Simulation summary

Within PBE+D3(BJ), demicheleite-(I) (bismuth sulfoiodide) (uniaxial strain ∥ [010]: +3%) is found to have a calculated minimum direct band gap of 1.704 eV. In experiments on unstrained BiSI (Pnma), the smallest direct gap is 1.63 eV (room-temperature photoluminescence peak).

LiBO2 (space group I-42d) (-1% uniaxial strain along [001]) was studied in GLLB-SC, where its calculated minimum direct band gap equals 12.19 eV. Experimentally, unstrained LiBO2 (P21/c) has an optical gap of 7.56 eV (vacuum-UV transmission cutoff).

Within r2SCAN, CaAl$_{2}$HfO$_{6}$ (space group R32) (at 5 GPa) is found to have a calculated minimum direct band gap of 4.609 eV.

Within PBEsol, B$_{6}$P (boron subphosphide) (space group R-3m) (under biaxial strain of +2% in the (10-10) plane, other dimensions fixed) is found to have a calculated minimum direct band gap of 2.402 eV.

tetragonal silver indium sulfide was studied in optB88-vdW, where its calculated minimum direct band gap equals 0.292 eV. Experimentally, AgInS2 (I-42d) has a band gap of 1.9 eV (chalcopyrite, 298 K, low-temperature form).

Within LDA, HfAsI (space group P3m1) (-1% isotropic strain within the (0001) plane) is found to have a calculated minimum direct band gap of 1.563 eV.

GeSi$_{2}$O$_{6}$ (space group C2) (uniaxial strain ∥ [100]: -1%) was studied in PBEsol, where its calculated minimum direct band gap equals 4.507 eV.

ordered Zr$_{0.5}$Hf$_{0.5}$O$_{2}$ (space group Pnc2) was studied in HSE06, where its calculated minimum direct band gap equals 6.201 eV.

Within PBEsol, LiAlSn$_{2}$O$_{6}$ (space group R3) (-1.2% isotropic strain within the (0001) plane) is found to have a calculated minimum direct band gap of 2.782 eV.

Within HSE06@PBE, ordered Cd$_{0.25}$Zn$_{0.75}$Te (space group Cm) (at 12 GPa) is found to have a calculated minimum direct band gap of 1.694 eV.

Within PBEsol, InGa$_{2}$AlO$_{6}$ (space group R3) (uniaxial strain ∥ [1-100]: +1%) is found to have a calculated minimum direct band gap of 2.788 eV.

Within HSE06@PBE, Bi$_{2}$O$_{2}$S (bismuth oxysulfide) (space group I4/mmm) is found to have a calculated minimum direct band gap of 2.312 eV.

NaLiTa2O6 (space group R32) was studied in PBEsol, where its calculated minimum direct band gap equals 3.037 eV.

Li$_{2}$TaVO$_{6}$ (space group R-3) was studied in r2SCANh, where its calculated minimum direct band gap equals 2.520 eV.

Within rSCAN, WS$_{2}$ (tungsten disulfide) (space group R3m) is found to have a calculated minimum direct band gap of 2.041 eV. In the lab, WS2 (R3m) shows a smallest direct gap of 2.06 eV (3R, 77 K, A exciton transition energy, exciton binding not added).

Within PBE, TiO2 (space group P3121) is found to have a calculated minimum direct band gap of 3.441 eV. In experiments on TiO2 (anatase, I41/amd), the smallest direct gap is 3.98 eV (experiment quoted from earlier work).